Computed values

O₈Si₂SnTi in Pmmn, No. 59; r2SCAN; hole mass (harmonic mean over directions): 1.621 m_e
V5B2Si in I4/mcm, +2.4% uniaxial strain along [100]; r2SCAN; volume: 11.3 Å³/atom; vs lab value: unstrained V5B2Si (I4/mcm): volume = 11.38 Å³/atom (diffraction)